{"formula": "Ta4VWMn2", "sg": "#123", "case": "+2% equibiaxial strain in (001)", "xc": "GAM", "density of states within about 0.2 eV of the Fermi energy [states/eV per atom]": 0.746, "E(ε) − E(0) [meV atom⁻¹]": 14.65, "avg. in-plane stress (+ = tension) [GPa]": 7.421}
{"formula": "Mg3Hg2STe4", "sg": "R3m", "xc": "PET-OMat-S (machine-learned potential)", "atomic volume [Å3/atom]": 33.1}
{"formula": "Fr3NaBrCl3", "sg": "#38", "xc": "HSE06", "crystallographic density Dx [g/cm^3]": 4.359, "average nearest-neighbor distance ⟨dNN⟩ [Å]": 3.245, "a-axis length [Å]": 4.938, "b-axis length [Å]": 13.94, "c [Å]": 9.721, "mean Na-site bond distance (CN = 6) [Å]": 3.206}
{"formula": "CaAl2S4", "sg": "#97", "case": "under uniaxial strain of -1.6% in the [100] direction", "xc": "TASK", "remark": "doubtful", "harmonic mean of the directional hole effective masses [m_e]": 1.114}
{"formula": "Fe3As", "sg": "#194", "xc": "MACE-MPA-0 (machine-learned potential)", "remark": "without LO-TO splitting", "ω_max(Γ) [cm^-1]": 196}
{"formula": "full-Heusler FeCo2Ge", "case": "+2% equibiaxial strain in (001)", "xc": "GGA-PBEsol", "total magnetic moment per atom [μ_B/atom]": 1.33, "measured": "unstrained FeCo2Ge (full-Heusler, Fm-3m): saturation moment per atom 1.385 μB"}
{"formula": "Ba3SrMg4", "sg": "#123", "case": "under uniaxial strain of -1.5% in the [001] direction", "xc": "HSE12s", "density of states within about 0.2 eV of the Fermi energy [states/eV per atom]": 0.720}
{"formula": "MgZrZn", "sg": "#129", "xc": "HSE06", "density of states within about 0.2 eV of the Fermi energy [states/eV per atom]": 0.484}
{"formula": "ZrCo5", "sg": "#191", "xc": "LDA (VWN)", "remark": "doubtful: it includes the strain energy of another functional's geometry", "E − E(F-43m) [meV atom⁻¹]": 12.73}
{"formula": "InHOSe", "sg": "#11", "xc": "GGA-PBEsol", "Debye temperature ΘD from the average sound velocity [K]": 212.6}
{"formula": "AlAs2GaN4", "sg": "I-4", "xc": "WC", "remark": "doubtful: it includes the strain energy of another functional's geometry", "formation energy [eV atom⁻¹]": 0.17}
{"formula": "Sc2W", "sg": "I4/mmm", "case": "on the lattice of U2W", "xc": "GGA-PBEsol", "density of states within about 0.2 eV of the Fermi energy [states/eV per atom]": 1.184, "mean Fermi velocity ⟨vF⟩ [10⁵ m/s]": 2.637}
{"formula": "Sc5SnS4", "sg": "#87", "xc": "OFR2", "density of states within about 0.2 eV of the Fermi energy [states/eV per atom]": 0.470}
{"formula": "Cs3H2F", "sg": "Immm", "xc": "GGA-PBEsol", "ν (Hill average)": 0.245, "longitudinal wave velocity of the polycrystalline aggregate [km/s]": 2.523, "polycrystalline transverse sound velocity [km/s]": 1.467, "Debye temperature ΘD from the average sound velocity [K]": 157.9}
{"formula": "TiNbGe2Si2", "sg": "#22", "xc": "PET-OMat-S (machine-learned potential)", "formation energy [eV atom⁻¹]": -0.44}
{"formula": "LiAs3O8", "sg": "#12", "case": "-3% equibiaxial strain in (001)", "xc": "evGW@r2SCAN", "calculated band-gap energy [eV]": 5.40}